Calculations on CeFeAl3Si in Cmcm (no spin) with r²SCAN yield a mean atomic volume of 16.9 Å3/atom.
With r²SCAN, we obtain for Cu<sub>3</sub>Na<sub>2</sub>O<sub>4</sub> in Pnma a mean atomic volume of 12.1 Å3/atom.
Calculations on TiRu2P3 in C2/m with r²SCAN+rVV10 yield a mean atomic volume of 14.5 Å3/atom.
With r²SCAN+rVV10, we obtain for TaSnAlO<sub>6</sub> in P321 a mean atomic volume of 10.6 Å3/atom.
With r²SCAN, we obtain for Bi<sub>2</sub>CaTeSe<sub>3</sub> in C2/m a mean atomic volume of 31.6 Å3/atom.
With r²SCAN, we obtain for Ni<sub>2</sub>TeO<sub>6</sub> in P312 a mean atomic volume of 12.0 Å3/atom.
With r²SCAN+rVV10, we obtain for PdMnSb<sub>6</sub> in C2/m a mean atomic volume of 26.3 Å3/atom.
With r²SCAN+rVV10, we obtain for CoY<sub>2</sub>Se<sub>2</sub>F<sub>4</sub> in P-3m1 a mean atomic volume of 15.0 Å3/atom.
With r²SCAN, we obtain for CoPd5Si2 in Pmn21 a mean atomic volume of 14.2 Å3/atom.
Calculations on TaS<sub>3</sub> in P-1 with r²SCAN+rVV10 yield a mean atomic volume of 19.0 Å3/atom. When TaS3 (P21/m) is measured, the volume is 18.56 Å³/atom (diffraction).
Calculations on Co2Pd16Ge9 in Amm2 with r²SCAN yield a mean atomic volume of 14.9 Å3/atom.
With r²SCAN, we obtain for SnCa<sub>2</sub>S<sub>4</sub> in P2<sub>1</sub>/m a mean atomic volume of 23.4 Å3/atom.